crystal	symmetry	case	functional	remark	result	lab value
trigonal BaSi2	P-3m1	-	PBEsol+SOC	-	density of states within about 0.2 eV of the Fermi energy 0.327 states/eV per atom; Fermi-surface average of vF 5.500 10⁵ m/s	-
MgSnF6 (magnesium hexafluorostannate)	Fm-3m, #225	-	DFT (r2SCAN)	-	formation enthalpy -3.17 eV atom⁻¹	-
LiTi2Sb3	P-4m2, #115	-	DFT (r2SCAN)	-	phonon-limited in-plane resistivity ρab at room temperature 75.67 μΩ·cm; c-axis ρe-ph at room temperature 167.7 μΩ·cm; e-ph coupling constant 0.435; mean free path le of conduction electrons at room temperature 3.430 nm	-
Sr2Sc	I4/mmm	-	hybrid DFT (HSE06)	doubtful: it includes the strain energy of another functional's geometry	formation enthalpy 0.32 eV atom⁻¹	-
bcc selenium hexafluoride	-	-	HSE06+D3	-	calculated VBM–CBM gap 7.03 eV	-
Ta4Mo	R-3m	-	PBEsol+DMFT	-	largest persistent d-electron local moment in the paramagnet 0.038 μB; largest instantaneous d-electron local moment 1.718 μB; mass enhancement factor 1.015	-
W5MoN6	P-6m2	-	DFT-PBEsol	-	density of states within about 0.4 eV of the Fermi energy 0.517 states/eV per atom; VRH shear modulus G 176.5 GPa; Young's modulus (Voigt–Reuss–Hill average) 461.1 GPa; elastic stiffness c11 675.7 GPa; elastic stiffness c12 202.2 GPa; elastic stiffness c13 272.4 GPa	-
CdSe (cadmium selenide)	R3m, #160	-1% uniaxial strain along [1-100]	DFT-PBEsol	-	calculated smallest valence-to-conduction band gap at the same k-point 0.496 eV	unstrained CdSe (wurtzite, P63mc): band gap = 1.75 eV (298 K)
Ru6GeSi2	P-62m, #189	-	DFT-PBEsol	-	bulk elastic modulus 264 GPa	-
V2SnWS8	Pmm2	-	HSE06+D3(BJ)	-	formation enthalpy -0.77 eV atom⁻¹	-
chalcostibite copper antimony disulfide	-	-1.6% biaxial strain in the (001) plane	WC	-	volume 20.1 Å³/atom	unstrained CuSbS2 (Pnma): volume = 20.70 Å³/atom (diffraction)
Sc2B	R-3m, #166	on the lattice of Y2B	DFT (r2SCAN)	-	lowest ω_opt(Γ) (< 0 if imaginary) 184.7 cm-1	-
Mn2B	I4/mcm	at 8 GPa	hybrid DFT (HSE06)	-	lowest ω_opt(Γ) (< 0 if imaginary) -49.98 cm-1	-
WGe5C6	C222, #21	-	DFT (r2SCAN)	-	distance from Ge to its farthest first-shell neighbor 2.014 angstrom	-
ordered Ge0.1Si0.9	R3m, #160	-	OFR2	-	effective mass of electrons 0.27 m0	-
hexagonal perovskite Ta4Ba5O15	-	+3% biaxial strain in the (0001) plane	PET-OMAD-S+D3(BJ) (machine-learned potential)	-	energy relative to the unstrained structure 19.88 meV per atom; half-trace of the in-plane stress tensor (compression negative) 7.387 GPa	-
CsHS (cesium hydrosulfide)	P2_1/m, #11	-	r2SCAN+D4	-	volume 30.5 Å³/atom	-
GaNiSrGe2	I4mm, #107	on the lattice of SrNiSnGe2	DFT (r2SCAN)	-	ρ × λ parallel to the c axis 17.41 10⁻¹⁶ Ω m²	-
Pb2GeSe2Te	P3m1	-	DFT (r2SCAN)	-	formation enthalpy -0.43 eV atom⁻¹	-
ZrTiCo2Cu2In2	P-4m2	+0.8% biaxial strain in the (110) plane	DFT (r2SCAN)	-	volume 15.1 Å³/atom	-
Zn4ScY	C2/m, #12	on the lattice of YScAg4	DFT-PBEsol	-	lowest ω_opt(Γ) (< 0 if imaginary) -49.22 cm-1	-
K2TeBr3Cl3	Cm, #8	-	DFT-PBEsol	-	formation enthalpy -1.24 eV atom⁻¹	-
Bi2Se2Te	R3m, #160	-	r2SCAN+D3(BJ)	-	theoretical density 7.579 g/cm³; mean nearest-neighbor separation 2.972 angstrom; a 4.222 angstrom; cell length c 29.95 angstrom; shortest Bi nearest-neighbor distance 2.874 angstrom	Bi2Se2Te (skippenite, R-3m): density = 7.94 g/cm³ (calculated from X-ray cell)
Na3AsSe4	I-43m, #217	-	DFT-PBEsol	-	lowest ω_opt(Γ) (< 0 if imaginary) 52.38 cm-1	-
IrRu3	P-6m2, #187	-	DFT (r2SCAN)	-	formation enthalpy -0.03 eV atom⁻¹	-
zinc-blende ZnSe	F-43m	-	hybrid DFT (HSE06)	without LO-TO splitting	highest Γ-point phonon frequency 202 cm-1	highest zone-centre phonon = 205 cm⁻¹ (zinc blende, powder, 300 K, Raman scattering)
AuNi2Y3	P4/mmm, #123	-	PBEsol+DMFT	-	largest persistent d-electron local moment in the paramagnet 0.083 μB; largest instantaneous d-electron local moment 1.009 μB; mass enhancement factor 1.144	-
MoBa3O6	C2/m, #12	+1% biaxial strain in the (010) plane	r2SCAN+D3(BJ)	-	lowest ω_opt(Γ) (< 0 if imaginary) 77.18 cm-1; average high-frequency dielectric constant 4.471; static refractive index n(0) averaged over directions 2.114	-
inverse perovskite InSc3N	-	-2.4% uniaxial strain along [110]	HISS	-	density of states within about 0.2 eV of the Fermi energy 0.406 states/eV per atom; energy relative to the unstrained structure 7.721 meV per atom; uniaxial stress (+ tensile, − compressive) -5.998 GPa	-
IrLiSe2	R-3m, #166	+1.5% biaxial strain in the (11-20) plane	DFT (LDA)	-	energy relative to the unstrained structure 2.534 meV per atom; half-trace of the in-plane stress tensor (compression negative) 1.494 GPa	-
AlIn4As3Sb2	R3m, #160	-	DFT-PBEsol	-	ΘD (elastic) 228.5 K	-
NiSc2As	Amm2, #38	-1% biaxial strain in the (001) plane	PBEsol+DMFT	-	calculated VBM–CBM gap 0.00 eV	-